{"compound": "Ag7In5", "space_group": "Imm2", "system": "+2.4% axial strain in the [100] direction", "method": "DFT-PBEsol", "lattice constant a [Å]": 3.219, "lattice constant b [Å]": 27.63, "lattice constant c [Å]": 5.192, "density [g/cm³]": 9.558, "mean distance to the nearest neighbour [Å]": 2.881, "shortest distance from Ag to its first shell of neighbours [Å]": 2.867}
{"compound": "IrWO5", "space_group": "Amm2", "system": "+1% axial strain in the [010] direction", "method": "DFT-r2SCAN", "lattice constant a [Å]": 3.758, "lattice constant b [Å]": 3.959, "lattice constant c [Å]": 12.31, "density [g/cm³]": 8.269, "mean distance to the nearest neighbour [Å]": 1.890, "shortest distance from O to its first shell of neighbours [Å]": 1.780}
{"compound": "Li2GaAlO4", "space_group": "C2/m", "system": "+3% biaxial strain in the (001) plane", "method": "DFT-PBE", "lattice constant a [Å]": 10.08, "lattice constant b [Å]": 2.966, "lattice constant c [Å]": 4.949, "density [g/cm³]": 4.008, "mean distance to the nearest neighbour [Å]": 1.977, "shortest distance from O to its first shell of neighbours [Å]": 1.919}
{"compound": "PbSi3C2Ge2", "space_group": "Cmm2", "method": "DFT-r2SCAN", "lattice constant a [Å]": 6.348, "lattice constant b [Å]": 7.906, "lattice constant c [Å]": 5.372, "density [g/cm³]": 5.676, "mean distance to the nearest neighbour [Å]": 2.106, "shortest distance from Pb to its first shell of neighbours [Å]": 2.498}
{"compound": "ordered Cs0.5Rb0.5Ag2I3", "space_group": "Amm2", "system": "-2.4% axial strain in the [010] direction", "method": "DFT-PBEsol", "lattice constant a [Å]": 5.837, "lattice constant b [Å]": 10.93, "lattice constant c [Å]": 14.15, "density [g/cm³]": 5.191, "mean distance to the nearest neighbour [Å]": 2.967, "shortest distance from I to its first shell of neighbours [Å]": 2.772}
{"compound": "In2AlGaS6", "space_group": "P1", "method": "DFT-PBEsol", "lattice constant a [Å]": 6.669, "lattice constant b [Å]": 6.681, "lattice constant c [Å]": 7.191, "density [g/cm³]": 3.625, "mean distance to the nearest neighbour [Å]": 2.278}
{"compound": "CdMnAsCl", "space_group": "R3m", "system": "ε_biax = +1% in the (10-10) plane", "method": "DFT-PBE", "remark": "not the ground state", "lattice constant a [Å]": 4.229, "lattice constant c [Å]": 21.37, "density [g/cm³]": 4.135, "mean distance to the nearest neighbour [Å]": 2.543, "shortest distance from Mn to its first shell of neighbours [Å]": 2.508, "longest distance from Mn to its first shell of neighbours [Å]": 2.573}
{"compound": "wurtzite InP", "space_group": "P63mc", "method": "DFT (LDA)", "lattice constant a [Å]": 4.108, "lattice constant c [Å]": 6.749, "density [g/cm³]": 4.909, "mean distance to the nearest neighbour [Å]": 2.519, "expt.": "InP (P63mc): a = 4.142, c = 6.801 Å (nanostructure, X-ray diffraction); InP (zincblende, F-43m): density 4810 kg/m³, or 4.81 g/cm³ (298 K)"}
{"compound": "ordered RuGe0.5Si0.5", "space_group": "P21", "system": "+3% axial strain in the [100] direction", "method": "DFT-PBEsol", "lattice constant a [Å]": 4.898, "lattice constant b [Å]": 4.711, "lattice constant c [Å]": 4.724, "density [g/cm³]": 9.229, "mean distance to the nearest neighbour [Å]": 2.411, "shortest distance from Ge to its first shell of neighbours [Å]": 2.435}
{"compound": "Co3PtGeSi3", "space_group": "R3", "system": "ε_biax = -1.2% in the (0001) plane", "method": "DFT-PBE", "lattice constant a [Å]": 6.385, "lattice constant c [Å]": 8.184, "density [g/cm³]": 9.116, "mean distance to the nearest neighbour [Å]": 2.374, "shortest distance from Co to its first shell of neighbours [Å]": 2.358, "longest distance from Co to its first shell of neighbours [Å]": 2.891}
{"compound": "CaPbZr2O6", "space_group": "Amm2", "system": "at 8 GPa", "method": "DFT-PBEsol", "lattice constant a [Å]": 4.073, "lattice constant b [Å]": 7.957, "lattice constant c [Å]": 8.019, "density [g/cm³]": 6.718, "mean distance to the nearest neighbour [Å]": 2.111, "shortest distance from Zr to its first shell of neighbours [Å]": 2.002}
{"compound": "epsilon-molybdenum(VI) oxide", "system": "+1.6% axial strain in the [010] direction", "method": "rVV10", "lattice constant a [Å]": 3.929, "lattice constant b [Å]": 3.775, "lattice constant c [Å]": 7.166, "density [g/cm³]": 4.627, "mean distance to the nearest neighbour [Å]": 1.782, "shortest distance from Mo to its first shell of neighbours [Å]": 1.692, "expt.": "MoO3 (P21/m): a = 3.954, b = 3.687, c = 7.095 Å (on the paper's own axes); unstrained MoO3 (Pnma): density 4.7 g/cm³ (298 K)"}
{"compound": "Rb2SeCl3I3", "space_group": "R3m", "method": "DFT-PBEsol", "lattice constant a [Å]": 7.743, "lattice constant c [Å]": 18.23, "density [g/cm³]": 3.879, "mean distance to the nearest neighbour [Å]": 2.808, "shortest distance from Cl to its first shell of neighbours [Å]": 2.446, "longest distance from Cl to its first shell of neighbours [Å]": 2.446}
{"compound": "ordered Ba0.5Ca0.5ZrO3", "space_group": "P4/mmm", "method": "DFT-PBE", "lattice constant a [Å]": 4.187, "lattice constant c [Å]": 8.370, "density [g/cm³]": 5.159, "mean distance to the nearest neighbour [Å]": 2.250}
{"compound": "ordered CdS0.5Se0.5", "space_group": "Cm", "system": "ε_biax = +0.5% in the (100) plane", "method": "DFT-PBE", "lattice constant a [Å]": 15.72, "lattice constant b [Å]": 4.302, "lattice constant c [Å]": 10.24, "density [g/cm³]": 5.014, "mean distance to the nearest neighbour [Å]": 2.597, "shortest distance from Se to its first shell of neighbours [Å]": 2.651}
{"compound": "NbMoPt6", "space_group": "P-6m2", "system": "+2% uniaxial strain along [0001]", "method": "DFT-r2SCAN", "lattice constant a [Å]": 5.517, "lattice constant c [Å]": 4.741, "density [g/cm³]": 18.06, "mean distance to the nearest neighbour [Å]": 2.722, "shortest distance from Pt to its first shell of neighbours [Å]": 2.691, "longest distance from Pt to its first shell of neighbours [Å]": 2.872}
{"compound": "TiMoTe4", "space_group": "C2/m", "system": "+1% axial strain in the [010] direction", "method": "rev-vdW-DF2", "lattice constant a [Å]": 27.99, "lattice constant b [Å]": 3.630, "lattice constant c [Å]": 6.316, "density [g/cm³]": 6.945, "mean distance to the nearest neighbour [Å]": 2.749, "shortest distance from Ti to its first shell of neighbours [Å]": 2.759}
{"compound": "ordered PbZr0.5Ti0.5O3", "space_group": "Pmm2", "method": "DFT-PBEsol", "lattice constant a [Å]": 4.012, "lattice constant b [Å]": 7.941, "lattice constant c [Å]": 4.264, "density [g/cm³]": 7.940, "mean distance to the nearest neighbour [Å]": 2.036}
{"compound": "TaNbN2", "space_group": "P-6", "system": "-1% biaxial strain in the (0001) plane", "method": "DFT-PBEsol", "lattice constant a [Å]": 5.137, "lattice constant c [Å]": 5.817, "density [g/cm³]": 11.31, "mean distance to the nearest neighbour [Å]": 2.063, "shortest distance from Nb to its first shell of neighbours [Å]": 2.027, "longest distance from Nb to its first shell of neighbours [Å]": 2.158}
{"compound": "Pb2Zn3P2O2", "space_group": "I4/mmm", "method": "PBE+D3(BJ)", "lattice constant a [Å]": 4.052, "lattice constant c [Å]": 18.02, "density [g/cm³]": 7.905, "mean distance to the nearest neighbour [Å]": 2.361, "shortest distance from Pb to its first shell of neighbours [Å]": 2.613, "longest distance from Pb to its first shell of neighbours [Å]": 2.613}
{"compound": "ordered W0.5Mo0.5S2", "space_group": "R3m", "system": "ε_biax = -1.2% in the (0001) plane", "method": "PBE+D3(BJ)", "lattice constant a [Å]": 3.117, "lattice constant c [Å]": 36.30, "density [g/cm³]": 6.655, "mean distance to the nearest neighbour [Å]": 2.395, "shortest distance from S to its first shell of neighbours [Å]": 2.391, "longest distance from S to its first shell of neighbours [Å]": 2.400}
{"compound": "ordered LiTa0.5Nb0.5O3", "space_group": "R3", "method": "DFT-PBE", "lattice constant a [Å]": 5.189, "lattice constant c [Å]": 13.96, "density [g/cm³]": 5.873, "mean distance to the nearest neighbour [Å]": 1.940, "shortest distance from Ta to its first shell of neighbours [Å]": 1.912, "longest distance from Ta to its first shell of neighbours [Å]": 2.114}
{"compound": "Y2GeSiO7", "space_group": "Cm", "method": "DFT-r2SCAN", "lattice constant a [Å]": 6.946, "lattice constant b [Å]": 9.070, "lattice constant c [Å]": 4.847, "density [g/cm³]": 4.342, "mean distance to the nearest neighbour [Å]": 1.780, "β of the conventional cell [°]": 102.0}
{"compound": "KH2PO3Te", "space_group": "Cm", "method": "DFT-r2SCAN", "lattice constant a [Å]": 6.696, "lattice constant b [Å]": 6.447, "lattice constant c [Å]": 6.437, "density [g/cm³]": 3.118, "mean distance to the nearest neighbour [Å]": 1.555, "β of the conventional cell [°]": 108.3}
{"compound": "LiNi3Cu3Sn", "space_group": "Amm2", "system": "ε_biax = -0.8% in the (100) plane", "method": "DFT-r2SCAN", "lattice constant a [Å]": 4.212, "lattice constant b [Å]": 5.145, "lattice constant c [Å]": 8.970, "density [g/cm³]": 8.411, "mean distance to the nearest neighbour [Å]": 2.502, "shortest distance from Cu to its first shell of neighbours [Å]": 2.478}
{"compound": "HfTa2NbO8", "space_group": "Imm2", "system": "ε_biax = +1.6% in the (100) plane", "method": "DFT-r2SCAN", "lattice constant a [Å]": 6.742, "lattice constant b [Å]": 7.050, "lattice constant c [Å]": 6.186, "density [g/cm³]": 8.599, "mean distance to the nearest neighbour [Å]": 2.028, "shortest distance from Nb to its first shell of neighbours [Å]": 2.018}
{"compound": "CrFeB8", "space_group": "C2/m", "method": "DFT-PBE", "lattice constant a [Å]": 7.111, "lattice constant b [Å]": 2.951, "lattice constant c [Å]": 7.092, "density [g/cm³]": 4.385, "mean distance to the nearest neighbour [Å]": 1.781, "β of the conventional cell [°]": 98.43}
{"compound": "LiYAgP2", "space_group": "Pmmm", "method": "DFT-PBEsol", "lattice constant a [Å]": 3.852, "lattice constant b [Å]": 3.905, "lattice constant c [Å]": 5.563, "density [g/cm³]": 5.272, "mean distance to the nearest neighbour [Å]": 2.502, "shortest distance from P to its first shell of neighbours [Å]": 2.215}
{"compound": "SnBeSSe", "space_group": "P-6m2", "system": "at 4 GPa", "method": "rev-vdW-DF2", "lattice constant a [Å]": 3.522, "lattice constant c [Å]": 16.61, "density [g/cm³]": 4.446, "mean distance to the nearest neighbour [Å]": 2.343, "mean distance from the Be site to its 3 nearest neighbours [Å]": 2.034}
{"compound": "FeCoB2", "space_group": "Pmc21", "method": "DFT-PBEsol", "lattice constant a [Å]": 3.006, "lattice constant b [Å]": 3.902, "lattice constant c [Å]": 5.187, "density [g/cm³]": 7.447, "mean distance to the nearest neighbour [Å]": 1.949}
{"compound": "Fe3Co2Ni3", "space_group": "P-4m2", "method": "DFT-PBEsol", "lattice constant a [Å]": 3.467, "lattice constant c [Å]": 7.173, "density [g/cm³]": 8.886, "mean distance to the nearest neighbour [Å]": 2.452}
{"compound": "Cu2FeSnS4 (copper iron tin sulfide)", "space_group": "Fmm2", "system": "ε_biax = +3% in the (100) plane", "method": "DFT (LDA)", "lattice constant a [Å]": 7.293, "lattice constant b [Å]": 7.764, "lattice constant c [Å]": 10.71, "density [g/cm³]": 4.710, "mean distance to the nearest neighbour [Å]": 2.264, "shortest distance from Cu to its first shell of neighbours [Å]": 2.264, "expt.": "unstrained Cu2FeSnS4 (stannite, I-42m): density 4.4 g/cm³ (mineral specific gravity)"}